DFT results

C6H4BrAsO2 (P1), external pressure of 2 GPa; DD-r2SCANH; computed direct band gap: 4.580 eV
gallium indium phosphide (GaInP2) (P3m1); GW (G0W0@PBEsol); computed direct band gap: 1.425 eV; vs experiment: Ga0.5In0.5P (alloy, F-43m): band gap 1.9 eV (298 K, direct, random alloy (disordered Ga/In))
CO2 (P42/mnm), external pressure of 2 GPa; DSH; computed direct band gap: 12.44 eV
ZrTiS4 (P2/m), +3% biaxial strain in the (100) plane; rev-vdW-DF2; computed direct band gap: 0.351 eV
Ge3Se2Sn3Te4 (Cm); hybrid DFT (HSE06); computed direct band gap: 0.619 eV
Al2Se4Te (C2/m), in the unit cell of Ga2TeSe4; DD-RSH-CAM; computed direct band gap: 2.582 eV
MgPbSe2Sn3Te3 (Amm2), +1% biaxial strain parallel to (001); DFT (r2SCAN); computed direct band gap: 0.417 eV
BiCaPSr2 (P4/mmm), external pressure of 6 GPa; r2SCAN+D4; computed direct band gap: 0.457 eV
SSe7Sn3Ti (P3m1), +0.75% biaxial strain parallel to (0001); HSE06+D3; computed direct band gap: 1.009 eV; E_strained − E_unstrained: 1.131 meV atom⁻¹; average in-plane normal stress (+ tensile, − compressive): 1.001 GPa
AcBa2I2LaO4 (Amm2); hybrid DFT (HSE06); computed direct band gap: 4.724 eV; median photon energy hν for optical transitions: 8.573 eV
PbSnO3 (C2/m), +0.75% biaxial strain in the (001) plane; hybrid DFT (HSE06); computed direct band gap: 3.194 eV; vs experiment: unstrained PbSnO3 (Fd-3m): band gap 2.8 eV (powder, UV-vis diffuse reflectance)
calcium bismuth tantalum oxide (Ca2BiTaO6) (Amm2); rSCAN; computed direct band gap: 3.850 eV